With PET-OMat-S (machine-learned potential), we obtain for ordered Mo<sub>0.5</sub>W<sub>0.5</sub>O<sub>3</sub> [P4/mmm] a lowest optical-branch frequency at the BZ center (negative for an imaginary mode) of -314.8 cm-1.
With r²SCAN+D4, we obtain for actinium chloride [P6<sub>3</sub>/m] (on the lattice of AcBr3) a lowest optical-branch frequency at the BZ center (negative for an imaginary mode) of 53.50 cm-1, a mean clamped-ion dielectric constant of 2.964, a polarization-averaged long-wavelength refractive index of 1.722 and a refractive index difference n<sub>e</sub> − n<sub>o</sub> of 0.078.
With PBE, we obtain for CoCuIn [P3m1] a theoretical energy gap of 0.00 eV.
Calculations on IrNi<sub>3</sub>Si<sub>2</sub> [P-3m1] with PBEsol yield a density of states N(E) averaged over approximately E<sub>F</sub> ± 0.2 eV of 0.408 states/eV per atom.
Calculations on LaYCuS<sub>4</sub> [I4mm] with PBEsol yield a unit-cell parameter a of 4.249 Å, a lattice parameter c of 15.32 Å, a calculated density of 5.039 g/cm3, an avg. NN distance r<sub>NN</sub> of 2.485 Å, a shortest Cu–X distance (X in the first shell) of 2.247 Å and a maximum distance from Cu to its first-shell neighbors of 2.293 Å.
Calculations on FeMn<sub>2</sub>Ni [P4/mmm] with PBE (remark: not the ground state; doubtful) yield a V/N of 11.0 Å³ per atom.
Calculations on MgAl [R-3m] with r²SCAN yield a density of states N(E) averaged over approximately E<sub>F</sub> ± 0.2 eV of 0.380 states/eV per atom and a Fermi velocity averaged over the Fermi surface of 12.45 10⁵ m/s.
In experiments on CsI (Pm-3m), the highest zone-centre phonon is 63.7 cm⁻¹ (give or take 1.7). With PBE, we obtain for rock-salt cesium iodide (remark: without LO-TO splitting) a top zone-centre optical mode of 54 cm-1.
With PET-OMat-S (machine-learned potential), we obtain for SrZrPd<sub>2</sub>Sb<sub>2</sub> [R3m] a heat of formation of -0.83 eV/atom.
With PBEsol, we obtain for wurtzite GaAs [P63mc] a lowest optical-branch frequency at the BZ center (negative for an imaginary mode) of 54.23 cm-1.
Calculations on AgInOSe [P3m1] with MACE-MPA-0 (machine-learned potential) (remark: without LO-TO splitting) yield a top zone-centre optical mode of 300 cm-1.
Calculations on PdSbI [Pca2<sub>1</sub>] (-3% biaxial strain in the (001) plane) with PBE+D3(BJ) yield a unit-cell parameter a of 6.440 Å, a unit-cell parameter b of 6.631 Å, a lattice parameter c of 6.904 Å, a calculated density of 8.000 g/cm3, an avg. NN distance r<sub>NN</sub> of 2.688 Å and a shortest I–X distance (X in the first shell) of 2.774 Å.
With PET-MAD-S 1.6 (machine-learned potential), we obtain for TaSbO<sub>5</sub> [I4mm] (remark: without LO-TO splitting) a top zone-centre optical mode of 999 cm-1.
Measurements on BaS (Fm-3m) find a bulk modulus of 55.1 GPa (diamond-anvil powder XRD). Calculations on rock-salt barium sulfide [Fm-3m] with rSCAN yield an incompressibility of 44 GPa.
Calculations on YTeCl [P63mc] with PW91 yield an electron effective mass of 0.57 mₑ.
Calculations on Ti5NbC3N3 [P3m1] with PBE yield a unit-cell parameter a of 3.050 Å, a lattice parameter c of 15.03 Å, a calculated density of 5.627 g/cm3 and an avg. NN distance r<sub>NN</sub> of 2.150 Å.